DFT results

Calculations on LiCuNbBr7 (space group C2/m) with r²SCAN+rVV10 yield a volume of 27.0 Å³/atom. Experiment gives BeSiN2 (Pna21) a volume of 8.36 Å³/atom (diffraction). Calculations on orthorhombic BeSiN₂ with DFT-HSE06 yield a volume of 8.3 Å³/atom. In the lab, Sr7Pt3 (Pnma) shows a volume of 34.24 Å³/atom (diffraction). With DFT-PBEsol, we obtain for Sr₇Pt₃ (space group P6₃mc) a volume of 33.3 Å³/atom. With DFT-r2SCAN, we obtain for Sc₂O₂Se (space group P3̄m1) a volume of 14.3 Å³/atom.